Calculated properties

PdI4Br in Amm2, orthorhombic
functional: r2SCAN+rVV10
calculated band gap with spin-orbit coupling: 0.00 eV

Ca2Pt7GaSi3 in I-4m2
functional: r²SCAN
calculated band gap with spin-orbit coupling: 0.00 eV

InBi in P4/nmm
functional: HSE
calculated band gap with spin-orbit coupling: 0.00 eV

Ir5CrP in P4/mmm, tetragonal
functional: r²SCAN
calculated band gap with spin-orbit coupling: 0.00 eV

Cr2GaTe4 in Fd-3m, cubic
functional: r2SCAN+rVV10
calculated band gap with spin-orbit coupling: 0.00 eV

Cs2YHg3F12 in R-3m
functional: r²SCAN
calculated band gap with spin-orbit coupling: 0.00 eV

Ca4IrPd in C2/c
functional: r²SCAN
calculated band gap with spin-orbit coupling: 0.00 eV

WVTa14 in Cmmm, orthorhombic
functional: r²SCAN
calculated band gap with spin-orbit coupling: 0.00 eV

CrAu8Al2 in C2/m
functional: r²SCAN
calculated band gap with spin-orbit coupling: 0.00 eV

Ga5NiU in P4/mmm, tetragonal
functional: r²SCAN
calculated band gap with spin-orbit coupling: 0.00 eV
experiment: band gap = 0 eV (a metal, no gap)

Pt8PdCa3 in R-3m, rhombohedral
functional: r²SCAN
calculated band gap with spin-orbit coupling: 0.00 eV

Ca2GaBi2 in Cmc21
functional: HSE
calculated band gap with spin-orbit coupling: 0.00 eV